First-principles data

Compound	Space group	Functional	Result	experiment
CsLaMnSe₃	Cmcm	r²SCAN+rVV10	formation energy from the elements -1.72 eV atom⁻¹	-
BaOs₂Ge₂	I4/mmm	PBE	theoretical density 10.42 g/cc; cohesive energy 5.38 eV atom⁻¹; DOS at EF 0.62 per eV per atom	-
Mn₂InO₄	R3m	r²SCAN+U	formation energy from the elements -1.98 eV atom⁻¹	-
NH4VHCl2	P21/m	r²SCAN+rVV10	total magnetic moment per atom 0.00 Bohr magnetons per atom	-
2H-silver nickelate	P6₃/mmc	r²SCAN+rVV10	formation energy from the elements -0.84 eV atom⁻¹	-
EuMgF4	Cmc21	r²SCAN+rVV10	formation energy from the elements -3.98 eV atom⁻¹	-
PrCuOSe	P4/nmm	PBE	theoretical density 6.85 g/cc; formation energy with respect to competing phases -3 meV atom⁻¹	-
ZrSnF6	Fm-3m	PBE	V/N 22.1 Å3/atom	ZrSnF6 (P2/c): volume 13.83 Å³/atom (295 K, diffraction)